Simulation summary

Task: estimate the GGA-PBE result for PtPdNi2Si4 (Pm) (-3.6% (010) biaxial strain, out-of-plane dimension fixed) (remark: doubtful).
Answer: strain energy E_s 44.04 meV per atom

Q: What does GGA-PBEsol give for La2ScInO6 (P21/c) (-1.2% biaxial strain in the (001) plane)?
A: The volume is 13.3 Å³ per atom.

Task: estimate the GGA-PBE result for Mg3CoZn9Si5 (P-62m).
Answer: a-axis length 7.273 angstrom and lattice parameter c 6.181 angstrom

Q: What does MACE-MPA-0 (machine-learned potential) give for Sr2ZrTiO6 (P4/mmm)?
A: The volume is 13.6 Å³ per atom.

Q: What does MACE-MPA-0 (machine-learned potential) give for fluorite-type Al2Cu?
A: The volume is 16.2 Å³ per atom.
Measurements on Al2Cu (I4/mcm) find a volume of 14.96 Å³/atom (diffraction).

Q: What does rVV10 give for MnNBr (P-6m2) (pressure: 3 GPa) (remark: not the ground state)?
A: The a-axis length is 3.489 angstrom, the lattice parameter c is 10.02 angstrom, the crystal density is 4.681 g/cc, the mean nearest-neighbour distance is 2.114 angstrom, the minimum distance from Mn to its nearest neighbors is 2.117 angstrom and the longest Mn bond length in the first coordination shell is 2.653 angstrom.

Task: estimate the SevenNet-0 (machine-learned potential) result for Ga2AlAs3 (Cm) (Cm order with 50% unlike pairs).
Answer: heat of formation -0.40 eV/atom

Task: estimate the rev-vdW-DF2 result for CaLaC12 (P4/mmm).
Answer: volume 14.1 Å³ per atom

Q: What does GGA-PBE give for TiCo2PtSi4 (Pm) (-3% strain along the [100] axis, no transverse cell relaxation)?
A: The near-Fermi-level density of states (DOS, window half-width ≈ 0.2 eV) is 0.565 states/eV per atom, the strain energy E_s is 11.14 meV per atom and the applied uniaxial stress (σ > 0 for tension) is -8.818 GPa.

Task: estimate the MS2 result for Fe5Co4Pd (P4/mmm).
Answer: total magnetic moment per atom 2.20 μB per atom

Task: estimate the MACE-MPA-0 (machine-learned potential) result for TaP (Fm-3m) (remark: without LO-TO splitting).
Answer: maximum zone-center phonon frequency (no LO-TO splitting) 258 cm⁻¹
As measured, TaP (non-centrosymmetric body-centred tetragonal (NbAs type), I41md) has a highest zone-centre phonon of 410.9 cm⁻¹ (single crystal, 300 K, polarized micro-Raman).

Q: What does GGA-PBE give for M'-YTaO4 (P2/c) (pressure: 7.5 GPa) (remark: doubtful)?
A: The electron effective mass m* is 1.72 m0.

Task: estimate the r²SCAN result for Na2Hf3Cl8 (R3m) (remark: doubtful).
Answer: electron effective mass m* 1.32 m0

Task: estimate the GGA-PBE result for AgS (F-43m) (lattice fixed to that of AgSe) (remark: without LO-TO splitting).
Answer: maximum zone-center phonon frequency (no LO-TO splitting) 128 cm⁻¹

Q: What does GGA-PBE give for ZrSiO4 (P21/c)?
A: The electron effective mass m* is 0.97 m0.

Q: What does GGA-PBEsol give for rock-salt ZrN (Fm-3m) (+3% biaxial strain in the (001) plane)?
A: The computed E_g is 0.00 eV.
In experiments on unstrained ZrN (NaCl type, Fm-3m), the band gap is 0 eV (a metal, no gap).

Q: What does GGA-PBEsol give for CuPt-ordered In0.5Al0.5P (biaxial ε_∥ = -1.2%, (0001) plane)?
A: The a-axis length is 3.961 angstrom, the lattice parameter c is 19.80 angstrom, the crystal density is 3.771 g/cc, the mean nearest-neighbour distance is 2.398 angstrom, the minimum distance from Al to its nearest neighbors is 2.353 angstrom and the longest Al bond length in the first coordination shell is 2.401 angstrom.

Task: estimate the DFT-LDA result for HfNbO4 (P-4m2).
Answer: near-Fermi-level density of states (DOS, window half-width ≈ 0.2 eV) 0.652 states/eV per atom

Task: estimate the r²SCAN result for CoAgSi2 (Pmc21).
Answer: near-Fermi-level density of states (DOS, window half-width ≈ 0.2 eV) 0.348 states/eV per atom

Q: What does PET-OMat-S+D3(BJ) (machine-learned potential) give for 1T-HfS2 (P-3m1)?
A: The volume is 21.5 Å³ per atom.

Q: What does HSE give for FePb2TaO6 (Fm-3m) (uniaxial [001] strain of -3%) (remark: not the ground state)?
A: The max. atomic spin moment m_s is 4.245 μ_B.
As measured, unstrained FePb2TaO6 (alloy, R3m) has an ordered moment of 3.08 μB (for Fe, 10 K, neutron powder diffraction).

Task: estimate the r²SCAN result for SnGe (Imm2) (-1% biaxial strain in the (010) plane).
Answer: volume 28.5 Å³ per atom

Task: estimate the GGA-PBE result for Cd6S3Se2Te (P4/mmm) (lattice fixed to that of Sn6S3Se2Te).
Answer: mean nearest-neighbour distance 2.825 angstrom and average nearest-neighbor distance at the 6-coordinate Cd site 3.014 angstrom

Task: estimate the LAK result for GePb5C2 (R3m) (remark: doubtful: it includes the strain energy of another functional's geometry).
Answer: heat of formation 0.83 eV/atom